First-principles data

PBEsol predicts that hexagonal NbReS2Se2 (#187) has a DOS within ~0.2 eV of EF of 0.698 states/eV per atom, a spin polarization around the Fermi energy of 17.40 % and a max. atomic spin moment ms of 0.319 μ_B.
LDA+U predicts that pyrochlore Y2Mn2O7 (in the ferromagnetic phase) has a max. atomic spin moment ms of 2.995 μ_B.
PBEsol predicts that cubic BiF3 (#225) has a formation energy per atom of -2.24 eV per atom. Experiment gives it a formation enthalpy of -904 kJ/mol (cubic).
rev-vdW-DF2 gives orthorhombic GeS (Pnma) (-2% uniaxial strain along [001]) (remark: doubtful: the k-points may have missed a band edge, or a crossing of bands) a calculated bandgap of 0.96 eV. Experimentally, unstrained GeS (orthorhombic layered, Pnma) has a band gap of 1.69 eV (80 K, optical absorption).
GFN1-xTB (tight binding) predicts that wurtzite GaN (P63mc) (+1% uniaxial strain along [1-100]) has a minimum optical phonon frequency ω_min at the Γ point (imaginary modes negative) of 96.86 cm⁻¹.
PET-OMat-S (machine-learned potential) gives rhombohedral ordered In0.875Ga0.125As0.125Sb0.875 (#160) an atomic volume of 34.9 Å³ per atom.
HSE06 gives hexagonal InP (#186) (constrained to the InAs lattice) a calculated direct gap Eg,dir of 0.882 eV. When InP (P63mc) is measured, the band gap is 1.42 eV (nanostructure, 300 K, photoluminescence).
LDA gives tetragonal ordered GeS0.5Se0.5 (#123) a bulk elastic modulus of 72 GPa.
PBEsol gives PtCrO2 (C2/m) (+3.6% uniaxial strain along [001], other dimensions held) a calculated bandgap of 0.00 eV.
HSE06@PBE gives cubic SiC (#216) (constrained to the GeC lattice) a calculated direct gap Eg,dir of 5.448 eV. As measured, unstrained SiC (cubic, F-43m) has a smallest direct gap of 6.0 eV (300 K).
r²SCAN predicts that rhombohedral HfTi2V2N5 (#166) (+1.6% axial strain in the [0001] direction) has a DOS within ~0.2 eV of EF of 0.494 states/eV per atom, an E(ε) − E(0) of 2.718 meV/atom and a σ (uniaxial, tension positive) of 5.721 GPa.
PET-OMat-S (machine-learned potential) gives rock-salt CrN (remark: not the ground state) a bulk elastic modulus of 200 GPa. As measured, it has a bulk modulus of 257 GPa (powder, 300 K, synchrotron X-ray diffraction in a large-volume press).